r2SCAN+D3(BJ) predicts that 1T-PtSe2 has a mean atomic volume of 21.0 A^3/atom. Experiment gives it a volume of 20.18 Å³/atom (diffraction).
HSE06+D3 predicts that Si2H2Cl4 in P2_1/c, #14 (P = 2 GPa) has a mean atomic volume of 20.6 A^3/atom.
WC gives calcium cadmium germanide (Ca3Cd2Ge4) in C2/m, #12 a mean atomic volume of 22.8 A^3/atom.
HSE06 predicts that intermetallic VNi7 in P-6m2, #187 has a mean atomic volume of 10.6 A^3/atom.
PBEsol gives hafnium niobium molybdenum nitride (Hf4NbMoN6) in Amm2, #38 a mean atomic volume of 11.0 A^3/atom.
PET-OMAD-S (machine-learned potential) predicts that intermetallic Zr2Mn3Ga in R-3m, #166 (P = 5 GPa) has a mean atomic volume of 13.9 A^3/atom.
HSE06 predicts that NbNi2CoAl2 in Pmma has a mean atomic volume of 12.3 A^3/atom.
HSE06 predicts that intermetallic Nb8Ru3Cu5 in P4mm, #99 has a mean atomic volume of 15.3 A^3/atom.
PBEsol gives scandium vanadium hafnium nitride (Sc3VHf3N8) in R-3m, #166 a mean atomic volume of 11.4 A^3/atom.
MACE-MPA-0 (machine-learned potential) gives intermetallic Ca3RhCu in P2_1/m, #11 (under biaxial strain of +0.8% in the (100) plane) a mean atomic volume of 25.5 A^3/atom.
PET-MAD-S 1.6 (machine-learned potential) predicts that BaSrHf2O6 in P4/mmm has a mean atomic volume of 14.2 A^3/atom.
r2SCAN+rVV10 predicts that Fe6C3N2 in R-3m, #166 (P = 2 GPa) has a mean atomic volume of 8.9 A^3/atom.
r2SCAN gives intermetallic Ta9Ir in C2/m, #12 (uniaxial strain ∥ [010]: -1%) a mean atomic volume of 17.5 A^3/atom.
r2SCAN+D3(BJ) predicts that C16H6S6 in C2/c (at 6 GPa) has a mean atomic volume of 10.3 A^3/atom. In experiments on C16H6S6 (C2/c) at ambient pressure, the volume is 12.73 Å³/atom (160 K, diffraction).
PBEsol gives 6H-ZnS a mean atomic volume of 19.2 A^3/atom. Experiment gives ZnS (10-layer polytype, P63mc) a volume of 19.76 Å³/atom (diffraction).
TM predicts that Pt2TeSe6 in P-31m (remark: doubtful: it relaxed to a cell whose proportions differ from the given one's by over 8%) has a mean atomic volume of 23.6 A^3/atom.